an optimally tuned hybrid (PBE-based, with a spin-orbit correction) run on tetragonal Tl₂HgSnSe₄ (I-42m, #121) finished: calculated difference between the minimum direct gap and the fundamental gap with the optimally tuned hybrid functional = 0.00 eV
r²SCAN run on δ-Ni₂Al₃(01-12) surface (P-3m1, #164), spin polarization neglected finished: work function = 4.8 eV
HSE06 run on α-FeF₃ (remark: relaxed again to a volume 9% larger than its try's) finished: HSE06 bulk modulus = 21 GPa, HSE06 shear modulus G = 35 GPa, Young's modulus calculated with HSE06 = 67 GPa [measured: bulk modulus 14 GPa (time-of-flight neutron powder diffraction to 8.28 GPa)]
r²SCAN run on Ti3AuN (Pm-3m) finished: density ρ = 8.44 g/cm^3, ΔE vs. competing phases = -71 meV/atom, E_coh per atom = 5.59 eV per atom, Fermi-level density of states = 0.84 per eV per atom
HSE06 run on Cu2CdSnTe3Se (Cm) finished: calculated lowest direct bandgap = 0.65 eV
r²SCAN run on chalcopyrite CuGaS₂ (I-42d, #122) finished: compression modulus = 86 GPa [measured: bulk modulus 94 GPa (chalcopyrite)]
r²SCAN+rVV10 run on hexagonal Cd₅Sn (P-6m2, #187) finished: volume = 22 Å3/atom
a hybrid's calculation of manganese's light (HSE06 ΔSCF on r²SCAN+U's structure, scaled to measurement) run on orthorhombic CsCd₂Cl₅ (Cmcm, #63) finished: emission energy E_em of Mn²⁺ = 1.796 eV
r²SCAN run on monoclinic Ba₁₆Cu₃₁InO₃₂(10-1) surface (C2/m, #12) finished: surface energy γ = 0.6 J/m^2
r²SCAN+rVV10 run on trigonal In₃Te₂Se₂ (P-3m1, #164) finished: density ρ = 5.69 g/cm^3, ΔE vs. competing phases = 32 meV/atom, E_coh per atom = 3.14 eV per atom
r²SCAN run on CaAgF4 (I4/mcm) finished: largest local moment = 0.58 Bohr magnetons, saturation magnetization = 0.00 T, energy change from FM to the most stable non-FM ordering = -4 meV per magnetic atom
r²SCAN run on orthorhombic Ni₃B (Pnma, #62) finished: density ρ = 8.48 g/cm^3, ΔE vs. competing phases = -13 meV/atom, E_coh per atom = 5.28 eV per atom, Fermi-level density of states = 0.65 per eV per atom [measured: density 8.17 g/cm³ (298 K)]